[PBEsol+SOC] F2 Mn2 O1 Se2 Sr2 in I4/mmm, pressure: 12 GPa: largest atomic spin magnetic moment = 3.832 Bohr magnetons, maximum absolute local orbital moment = 0.011 Bohr magnetons
[r2SCAN+rVV10] strontium chromium niobium oxide Sr₂CrNbO₆ in C2/m, uniaxial [010] strain of +3%, laterally clamped (remark: not the ground state): largest atomic spin magnetic moment = 2.501 Bohr magnetons
[r²SCAN] silver manganese oxide AgMnO₂ in C2/m, (100) plane strained biaxially by +2%, remaining dimensions unchanged (remark: not the ground state): largest atomic spin magnetic moment = 3.511 Bohr magnetons, E_strained − E_unstrained = 11.84 meV per atom, average of the two in-plane principal stresses (tension taken as positive) = 7.241 GPa
[r2SCAN+rVV10] Br1 Cl5 Mn1 Rb2 in I4mm: largest atomic spin magnetic moment = 3.035 Bohr magnetons
[LDA] lithium iron fluoride LiFeF₄ in Cmmm: largest atomic spin magnetic moment = 3.976 Bohr magnetons
[LDA+U] NiCN2 in P-6m2, at 4 GPa: largest atomic spin magnetic moment = 1.509 Bohr magnetons
[WC] strontium manganese tin oxide Sr₂MnSnO₆ in I4/m: largest atomic spin magnetic moment = 2.632 Bohr magnetons
[mTASK] iron oxide FeO₂ in P4₂nm: largest atomic spin magnetic moment = 3.414 Bohr magnetons
[r²SCAN] CrAlS3 in Cmc21, on the lattice of CrAlSe3: largest atomic spin magnetic moment = 3.005 Bohr magnetons
[LDA] F2 Mn2 O1 S2 Sr2 in I4/mmm: largest atomic spin magnetic moment = 4.041 Bohr magnetons
[r²SCAN] CuMoO₄-III in P1̄, (010) plane strained biaxially by -1.5% (remark: not the ground state): largest atomic spin magnetic moment = 0.686 Bohr magnetons, E_strained − E_unstrained = 3.235 meV per atom, average of the two in-plane principal stresses (tension taken as positive) = -3.165 GPa
[r2SCAN+rVV10] nickel platinum fluoride NiPtF₆ in R3̄: largest atomic spin magnetic moment = 1.732 Bohr magnetons
[HSE] ordered EuFe₂As₀.₅P₁.₅ in Amm2, in the Eu₂Pd₄AsP₃ lattice: largest atomic spin magnetic moment = 6.923 Bohr magnetons
[LDA+U] Ba2CoSbO6 in Fm-3m (remark: not the ground state): largest atomic spin magnetic moment = 2.972 Bohr magnetons
[AM05] manganese chromium sulfide MnCr₂S₄ in P1̄, in the MnCr₂Se₄ lattice: largest atomic spin magnetic moment = 4.082 Bohr magnetons; vs experiment: unstrained MnCr2S4 (Fd-3m): ordered moment = 4.7 μB (powder, for Mn, 4.2 K, neutron diffraction)
[HSE] corundum V₂O₃, (112̄0) plane strained biaxially by -2% (remark: doubtful: it relaxed to a cell whose proportions differ from the given one's by over 8%): largest atomic spin magnetic moment = 1.656 Bohr magnetons, E_strained − E_unstrained = 8.890 meV per atom, average of the two in-plane principal stresses (tension taken as positive) = -7.178 GPa; vs experiment: unstrained V2O3 (R-3c): ordered moment = 1.2 μB (for V)
[rev-vdW-DF2+U] Cl5 Cr1 K2 O1 in Cm: largest atomic spin magnetic moment = 1.415 Bohr magnetons
[GGA-PBEsol] Fe2 I1 K1 O6 in R3: largest atomic spin magnetic moment = 3.505 Bohr magnetons
[r²SCAN] copper bismuth vanadium oxide CuBi₂VO₆ in C2/m, in the CuBi₂MnO₆ lattice: largest atomic spin magnetic moment = 0.829 Bohr magnetons
[SCAN] 2H-VSe2 in P63/mmc: largest atomic spin magnetic moment = 1.148 Bohr magnetons
[r²SCAN] cesium vanadium selenide CsVSe₂ in C2/c: largest atomic spin magnetic moment = 1.877 Bohr magnetons
[LAK] manganese titanium fluoride MnTiF₆ in Fm3̄m, uniaxially strained by -2% along [111]: largest atomic spin magnetic moment = 4.612 Bohr magnetons
[rVV10+U] rubidium chromium sulfide RbCrS₂ in R3m, (101̄0) plane strained biaxially by -1%: largest atomic spin magnetic moment = 3.185 Bohr magnetons
[HSE] nickel tin fluoride NiSnF₆ in R3̄, pressure: 2.5 GPa: largest atomic spin magnetic moment = 1.811 Bohr magnetons